DFT results

HSE12s predicts that a sheet of W2Mo3S4Se6 [Cm] (2 layers) (remark: doubtful) has a CBM depth below vacuum of 4.0 eV. rev-vdW-DF2 predicts that a (010)-oriented surface of monoclinic In2CaBa2Sb4 [C2/m] (7.7 Å thick) (remark: doubtful: it includes the strain energy of another functional's geometry) has a surface energy per unit area of 0.6 J m⁻². r2SCAN gives a (0001)-oriented surface of trigonal Mo4W3Nb2 [P-3m1] (16.6 Å thick) an average nearest-neighbor distance of 2.658 angstrom, a z_max − z_min of the slab's atomic positions of 15.13 angstrom and a shortest interatomic distance d_min of 2.474 angstrom. LDA (VWN) gives cubic ZnAgYLa [F-43m] a density of states within about 0.2 eV of the Fermi energy of 1.121 states/eV per atom and a mean Fermi speed of 2.912 10⁵ m/s. r2SCAN gives a (110)-oriented surface of tetragonal Au2SrGe2 [P4/nmm] (8.9 Å thick) an average nearest-neighbor distance of 2.713 angstrom, a z_max − z_min of the slab's atomic positions of 7.285 angstrom and a shortest interatomic distance d_min of 2.546 angstrom. PBEsol+DMFT predicts that the point defect V_Ta^0 in trigonal TaTi2C2N [P-3m1] (24 atoms per supercell) has a long-time d-shell moment in the paramagnet (maximum over sites) of 0.034 μ_B and a largest unscreened (instantaneous) d-shell local moment of 1.462 μ_B. LDA predicts that the point defect V_O^0 in monoclinic BiCsO2 [C2/c] (supercell size: 32 atoms, reference: pure elements) (remark: doubtful: it includes the strain energy of another functional's geometry) has a defect formation enthalpy ΔH_f of 3.1 eV. SevenNet-0 (machine-learned potential) predicts that tetragonal Ni2La3N3P2 [I4/mmm] has a wavenumber of the lowest-lying optical phonon at the Brillouin zone centre (negative if imaginary) of 72.43 1/cm. evGW@r2SCAN predicts that the point defect Fe_Cu in tetragonal AlCuTe2 [I-42d] (1 out of 8) has a calculated ε(lowest unoccupied) − ε(highest occupied) of 0.408 eV. r2SCAN gives the point defect Ti_Sc (site 2 of 2) in rhombohedral Sc4Ba3O9 [R-3m] (1 out of 12) a ΔE_sub of 1.7 eV. BEEF-vdW gives the point defect Ga_Al in hexagonal Al3Cu3Ni2 [P-62m] (1 out of 9) a density of states within about 0.4 eV of the Fermi energy of 0.306 states/eV per atom. r2SCAN gives a (10-10)-oriented surface of hexagonal Cu3Ti2Si [P6_3/mmc] (8.4 Å thick) a density of states within about 0.2 eV of the Fermi energy of 0.499 states/eV per atom, a spin polarization around the Fermi energy of 16.58 % and a max. atomic spin moment m_s of 1.171 μ_B. PBEsol gives a (010)-oriented surface of orthorhombic FeSb2 [Pnnm] (12.9 Å thick) (remark: doubtful) an average nearest-neighbor distance of 2.523 angstrom, a z_max − z_min of the slab's atomic positions of 11.71 angstrom and a shortest interatomic distance d_min of 2.508 angstrom. PBEsol predicts that the point defect Ir_Pt (4-fold site) in orthorhombic AlPt3Ca2Si4 [C222] (1 out of 9) has a ΔE_sub of 0.5 eV. BEEF-vdW gives the point defect V_Pd^0 in monoclinic ZnPd2Sr [C2/m] (36 atoms per supercell) a density of states within about 0.4 eV of the Fermi energy of 0.349 states/eV per atom. PBEsol gives the point defect Si_Ga (site 1 of 3) in tetragonal Al3Ga4InLa2 [P-4m2] (1 out of 12) (remark: doubtful: it relaxed to a cell whose proportions differ from the given one's by over 8%) a density of states within about 0.4 eV of the Fermi energy of 0.486 states/eV per atom. HSE06 predicts that a (010)-oriented surface of orthorhombic Cu2Mg5Ca [Immm] (4.1 Å thick) has a calculated band-gap energy of 0.0 eV. r2SCAN+D3(BJ) gives monoclinic V2Se3SH2 [Pm] a harmonic mean of the directional hole effective masses of 1.680 m0, a median of the energy distribution of optical transitions of 3.496 eV and a mixing enthalpy with respect to R3m VSe2H and R3m VS2H of -0.159 meV atom⁻¹. r2SCAN predicts that a (100)-oriented surface of tetragonal AgBa2O4 [I4/mmm] (10.3 Å thick) has a density of states within about 0.2 eV of the Fermi energy of 0.545 states/eV per atom. LC-ωPBE predicts that the point defect N_P (site 1 of 2) in rhombohedral Ga7P2As3Sb2 [R3m] (12.5% N doping) has a calculated largest energy gap near the Fermi level of 4.064 eV and a calculated ε(lowest unoccupied) − ε(highest occupied) of 4.064 eV. HSE12s gives a (010)-oriented surface of orthorhombic Ca2PF [Pmmn] (4.2 Å thick) an IP of 2.7 eV. mBEEF gives the point defect Fe_Mg in double perovskite La2MgGeO6 (1 out of 4) a total magnetization of the cell of 4 μ_B and a max. atomic spin moment m_s of 3.616 μ_B. HSE06 gives triclinic Mg6S4TeSe [P1] a volume of 25 Å³/atom. r2SCAN+D3(BJ) gives the point defect S_Se^0 in a sheet of Pt2S3Se (36 atoms per supercell) (remark: doubtful) an IP of 6.4 eV. MGGAC predicts that a (100)-oriented surface of tetragonal CdLiPSe4 [I-4] (15.4 Å thick) has a CBM depth below vacuum of 3.9 eV. PBEsol+DMFT gives the point defect V_La^0 in tetragonal Ir3CrLa2P4 [P-4m2] (30 atoms per supercell) (remark: not the ground state) a long-time d-shell moment in the paramagnet (maximum over sites) of 2.859 μ_B and a largest unscreened (instantaneous) d-shell local moment of 3.295 μ_B. HSE06 gives monoclinic Cu2AuAg7Mn [Cm] (remark: doubtful: it includes the strain energy of another functional's geometry) a mixing enthalpy with respect to C2/m MnAu8Cu2 and C2/m MnAg8Cu2 of -13.71 meV atom⁻¹. optB88-vdW predicts that the point defect V_Mo^0 (site 2 of 2) in orthorhombic Mo2TiWSe8 [Pmm2] (24 atoms per supercell) has a density of states within about 0.4 eV of the Fermi energy of 0.506 states/eV per atom. r2SCAN gives a vanadium-on-Nb substitution (site 3 of 3) in monoclinic Nb3HfCN2 [C2] (1 out of 15) a ΔE_sub of 0.4 eV. BEEF-vdW gives cubic Co2FeGe [Fm-3m] a magnetic moment per atom of 1.4 Bohr magnetons per atom. In experiments on it, the saturation moment per atom is 1.385 μB (full-Heusler). PBEsol gives orthorhombic Li4OBrCl [Cmcm] a mixing enthalpy with respect to I4/mmm Li4OBr2 and I4/mmm Li4OCl2 of 5.519 meV atom⁻¹. PBEsol predicts that orthorhombic GaInAg2Sr [Imm2] has a volume of 23 Å³/atom.